Crystal, Symmetry, Functional, Cell volume per atom [Å³/atom], experiment
orthorhombic Fe1 Mn1 Rb1 Se3, "C222_1, #20", r2SCAN meta-GGA, 28.2, -
tetragonal Cs2 Hg1 O4 Si1, "I-4, #82", r²SCAN+rVV10, 18.4, -
ThOF2, Pnma, r²SCANh, 13.9, -
hexagonal Eu1 In1 Zn1, "P6_3/mmc, #194", r2SCAN meta-GGA, 25.1, -
orthorhombic Au1 Tb1 Zn1, "Pnma, #62", DFT (PBE), 20.8, -
rhombohedral Ba3 Lu4 O9, "R3, #146", HSE06 hybrid DFT, 16.2, volume 16.24 Å³/atom (diffraction)
hexagonal B1 Be1 Nb1, "P6_3/mmc, #194", r2SCAN meta-GGA, 10.1, -
half-Heusler TaCoSn, F-43m, r²SCAN+rVV10, 17.1, -
BiTh2O2, I4/mmm, HSE06 hybrid DFT, 20.9, -
monoclinic Sr2MnMoO6, -, r2SCAN meta-GGA, 12.7, volume 12.81 Å³/atom (diffraction)
PaAs, Fm-3m, r2SCAN meta-GGA, 24.2, -
trigonal Ba1 Na2 Se2, "P-3m1, #164", r²SCAN+rVV10, 29.8, -
trigonal Bi1 I3 Li4 Se2, "P3m1, #156", r²SCAN+D4, 29.3, -
triclinic Ca1 N1 O2 Ta1, "P1, #1", HSE06 hybrid DFT, 13.2, -
orthorhombic Ca1 P1 Si1, "Cmcm, #63", r2SCAN meta-GGA, 22.9, -
tetragonal Ba2 Br2 O4 Pd3, "I4/mmm, #139", rev-vdW-DF2, 21.8, -
WMoF6, P21/c, r²SCAN+U, 14.2, -
orthorhombic Bi1 O7 Ti8, "Cmmm, #65", r2SCAN meta-GGA, 12.4, -
orthorhombic F7 O4 Y5, "Aem2, #39", r²SCAN0, 12.9, -
orthorhombic Ge5 Ru3 Y2, "Ibam, #72", r2SCAN meta-GGA, 17.5, -
cubic ordered Sc0.25Ga0.75N, "Pm-3m, #221", r2SCAN meta-GGA, 10.0, -
Cs5AuSe2, P4/nmm, r²SCAN+rVV10, 45.7, -
Sc2TcO5, C2/m, r2SCAN meta-GGA, 11.5, -
cubic Ge1 H6 K2, "Fm-3m, #225", r2SCAN meta-GGA, 13.5, -
orthorhombic Ag1 Br2 Cs1, "Cmcm, #63", r2SCAN meta-GGA, 34.4, volume 33.86 Å³/atom (diffraction)
tetragonal Ba1 Ge2 Ni2, "I4/mmm, #139", r2SCAN meta-GGA, 20.3, -
monoclinic Ba1 F2, "P2_1/m, #11", HSE06 hybrid DFT, 19.3, Ba1 F2 (Fm-3m): volume 19.86 Å³/atom (diffraction)
ilmenite-type ZnSnO3, "R-3, #148", r2SCAN meta-GGA, 11.4, -
tetragonal B4 Ce1 Re4, "P4_2/n, #86", DFT (PBE), 13.1, -
trigonal Hf2 O6 Zr1, "P-31m, #162", r²SCAN+D4, 14.2, -
tetragonal B4 Th1, "P4/mbm, #127", r2SCAN meta-GGA, 10.9, volume 10.83 Å³/atom (diffraction)
Ge3Te2Se, P31m, r²SCAN+D4, 29.9, -